DFT results

Tl2Zn3Ga4S12 in I-4; G0W0@r2SCAN; calculated electronic energy gap E_g in the G0W0 approximation: 2.60 eV
tetragonal niobium oxyphosphate (NbO(PO4)) in P4/n; G0W0@r2SCAN; calculated electronic energy gap E_g in the G0W0 approximation: 5.75 eV
orthorhombic MoV2O8 in Pmmn; G0W0@r2SCAN; calculated electronic energy gap E_g in the G0W0 approximation: 2.28 eV
orthorhombic AlAgSeS in I212121; G0W0@r2SCAN; calculated electronic energy gap E_g in the G0W0 approximation: 3.00 eV
orthorhombic Sn2MgO5 in Cmcm; G0W0@r2SCAN; calculated electronic energy gap E_g in the G0W0 approximation: 4.45 eV
monoclinic B2SeS in P2/m; G0W0@r2SCAN; calculated electronic energy gap E_g in the G0W0 approximation: 3.12 eV
2H-SiC in P63mc; G0W0@r2SCAN; calculated electronic energy gap E_g in the G0W0 approximation: 3.51 eV [experiment: band gap 3.3 eV (2H, indirect)]
monazite-type bismuth phosphate in P21/c; G0W0@r2SCAN; calculated electronic energy gap E_g in the G0W0 approximation: 6.06 eV [experiment: band gap 3.87 eV (powder, diffuse reflectance)]